DFT results

intermetallic W3Mo in No. 10 | rev-vdW-DF2 | density of states within about 0.2 eV of the Fermi level: 0.502 states/eV per atom
bismuth aluminum oxide BiAlO3 in No. 25, at 6 GPa | WC (remark: doubtful) | density of states within about 0.2 eV of the Fermi level: 0.396 states/eV per atom
calcio-olivine (Ca2SiO4), -2% biaxial strain in the (100) plane | DFT-PBEsol | longest distance from Si to its first shell of neighbours: 1.664 Å | strain normal to the (100) plane: 2.182 %
Sb4S3Se3 in Pm, +1% uniaxial strain along [010], other dimensions held | DFT-HSE06 | computed band gap: 1.4 eV; vs experiment: Sb4S3Se3 (alloy, Pnma): band gap = 1.33 eV (nanostructure, optical absorption)
TiNI, sheet, +4% uniaxial strain along a shortest lattice vector, other dimensions held | DFT-PBEsol | energy relative to the unstrained cell: 15.18 meV/atom | uniaxial stress, positive in tension: 5.343 N/m
magnesium nickel oxide MgNiO2 in No. 156 | DFT-HSE06 | computed band gap: 4.2 eV
aluminum niobium oxide AlNbO4 in No. 115 | vdW-DF (remark: doubtful) | mean electron effective mass: 0.77 m_e
Li2MnCl4 in Cmmm, on the lattice of Li2CoCl4 | r2SCAN+rVV10 | net magnetic moment: 0.7 μB/atom
Al4PAs2Sb in P3m1 | DFT-PBEsol | density: 3.600 g/cm³ | mean distance to the nearest neighbour: 2.455 Å | lattice constant a: 4.047 Å | lattice constant c: 13.35 Å | mean distance from the Al site to its 4 nearest neighbours: 2.489 Å
epsilon-ZrH2 in No. 139 | DFT-r2SCAN | computed band gap: 0.0 eV
GaAlO3 in Pm-3m | AM05 | density of states within about 0.2 eV of the Fermi level: 0.419 states/eV per atom
hafnium zirconium niobium oxide HfZrNb2O8 in No. 115 | DFT-PBE | lattice constant a: 3.586 Å | lattice constant c: 10.32 Å | density: 7.301 g/cm³ | mean distance to the nearest neighbour: 2.055 Å | shortest distance from Zr to its first shell of neighbours: 2.073 Å | longest distance from Zr to its first shell of neighbours: 2.073 Å
Pd2HgAg in C2/m, +2% biaxial strain in the (010) plane | DFT-r2SCAN | computed band gap: 0.0 eV
lanthanum iron aluminum oxide La3FeAl2O9 in No. 65 | DFT-PBEsol | volume: 11 Å³/atom
niobium chloride Nb3Cl8, sheet, on the lattice of Nb3Br8 | DFT (LDA) | mean distance to the nearest neighbour: 2.456 Å | height between the outermost atoms: 3.338 Å | mean distance from the Cl site to its first shell of neighbours: 2.485 Å
RuFe3Pb4 in R3 | DFT-PBEsol | net magnetic moment: 0.9 μB/atom